First-principles data

formula	space group	system	functional	remark	bulk modulus [GPa]	experiment
ordered CoNiGe0.5Si1.5	#6	-	SevenNet-l3i5 (machine-learned potential)	-	170	-
zinc chromite	#141	-	rigid-ion Morse (force field)	doubtful	197	ZnCr2O4 (spinel, Fd-3m): bulk modulus = 183.1 GPa
B2 AgSc	#221	-	AM05	-	94	-
Ga3PAs2	#119	-	SevenNet-l3i5 (machine-learned potential)	-	66	-
anatase hafnium dioxide	#141	-	GGA-PBE	-	185	HfO2 (PbCl2 type, Pnma): bulk modulus = 340 GPa
ordered Hg0.2Cd0.8S	#160	-	GGA-PBEsol	-	61	-
NbTaAgLiO6	#146	-	SevenNet-0 (machine-learned potential)	-	102	-
ZnGa2Se4	I-4	on the lattice of ZnIn2Se4	GGA-PBE	-	21	ZnGa2Se4 (defect stannite, I-42m): bulk modulus = 47 GPa (powder, 300 K, high-pressure X-ray diffraction)
molybdenum phosphide	#187	-	PET-OMat-S (machine-learned potential)	-	209	bulk modulus = 213 GPa (WC-type hexagonal, powder, 300 K, high-pressure synchrotron XRD)
Lu3Mn3Ga2Si	P-6	-	PET-OMat-S (machine-learned potential)	-	80	-
Nb2TaCN2	#187	-	PET-MAD-S 1.6 (machine-learned potential)	-	267	-
ScSbSe2Te	#160	-	PET-OMAD-S+D3(BJ) (machine-learned potential)	-	52	-
AsInP2	#8	-	PET-OMat-S (machine-learned potential)	-	37	-
In2CuTe4	#82	-	MACE-MPA-0 (machine-learned potential)	-	22	-
NbSi4C5	#156	-	PET-MAD-S 1.6 (machine-learned potential)	doubtful: the cell is unstable against strain in DFT	205	-
zinc-blende indium(III) nitride	-	-	GFN1-xTB (tight binding)	-	78	InN (wurtzite, P63mc): bulk modulus = 125.5 GPa (fitted with unusually high pressure derivative 12.7, angle-dispersive X-ray diffraction)